| Crystal | Symmetry | experiment | Functional | Result |
|---|---|---|---|---|
| orthorhombic cesium copper selenide (CsCuSe) | No. 63 | - | r²SCAN | volume 41 A^3/atom |
| cubic Li2CdPb intermetallic | No. 225 | volume = 18.71 Å³/atom (diffraction) | r²SCAN | volume 20 A^3/atom |
| rhombohedral Sr8LaRh intermetallic | No. 166 | - | GGA-PBE | volume 50 A^3/atom |
| triclinic NaH2IO5 | No. 2 | - | r2SCAN+rVV10 | volume 11 A^3/atom |
| 1T-ZrS2 | - | density = 3.82 g/cm³ (hexagonal, 298 K), cohesive energy = 5.98 eV per atom (heats of formation) | GGA-PBE | ρ_calc 3.24 g/cm^3; E_coh per atom 5.67 eV atom⁻¹ |
| tetragonal MgCN2 | No. 119 | - | r2SCANh | volume 14 A^3/atom |
| Si3(BO3)4 | P-43m | - | GGA-PBE | formation energy from the elements -2.5 eV atom⁻¹ |
| tetragonal Fe2NiIr intermetallic | No. 123 | - | r²SCAN | ρ_calc 11.96 g/cm^3; decomposition energy (negative if stable) 66 meV/atom; E_coh per atom 5.38 eV atom⁻¹; DOS at EF 0.82 per eV per atom |